Simulation summary

caesium silver indium chloride double perovskite
functional: PBEsol+D4
cell volume per atom: 27.4 Å3/atom
measured: volume 28.68 Å³/atom (213 K, diffraction)

BiN2F5 (#71), shear strain of +3.6% between the [010] and [100] directions
functional: rVV10
lowest zone-center optical phonon frequency (negative if imaginary): 39.33 1/cm

ordered In0.625Al0.375Sb (#160)
functional: PET-MAD-S 1.6 (machine-learned potential)
formation enthalpy: -0.23 eV/atom

SrNiSeO6 (#149), at 4 GPa
functional: DFT (r2SCAN)
remark: without LO-TO splitting
ω_max(Γ): 742 1/cm

Li2MgPbSe4 (I-4)
functional: DFT (r2SCAN)
hole effective mass (harmonic mean over directions): 0.565 m_e

ordered MgSe0.125S0.125Te0.75 (#6), +2% strain along [010], no Poisson relaxation
functional: DFT-PBEsol
lowest zone-center optical phonon frequency (negative if imaginary): 40.80 1/cm

MoAl5 (#189)
functional: DFT (r2SCAN)
ρλ along the c-axis: 9.249 10⁻¹⁶ Ω m²

ordered W0.5Mo0.5Si0.5Ge1.5 (#8), uniaxial strain ε = -1% along [100]
functional: DFT (r2SCAN)
cell volume per atom: 14.5 Å3/atom